## EuAuIn4 [Cmcm]
r²SCAN results
magnetic moment per atom: 0.00 μB per atom

## CsPb3O6 [C2/m], no spin
r²SCAN results
ΔHf: -1.05 eV per atom

## Sb2Te2Se [R3m]
HSE results
calculated minimum direct band gap: 0.73 eV
observed: Sb2Te2Se (alloy, R-3m): band gap = 0.24 eV (300 K, infrared transmission)

## Li2ScInBr6 [P2_1]
r²SCAN+rVV10 results
magnetic moment per atom: 0.00 μB per atom

## Rb2AgVS4 [Fddd]
r²SCAN+rVV10 results
compression modulus: 21 GPa

## CsHgOBr [Cmcm]
DD-r²SCANH with spin-orbit coupling results
calculated electronic band gap: 4.78 eV

## Ra2BaCl6 [P-3m1]
r²SCAN0 results
ΔHf: -2.98 eV per atom

## Na2Tl3GaO4 [P1]
r²SCAN results
magnetic moment per atom: 0.00 μB per atom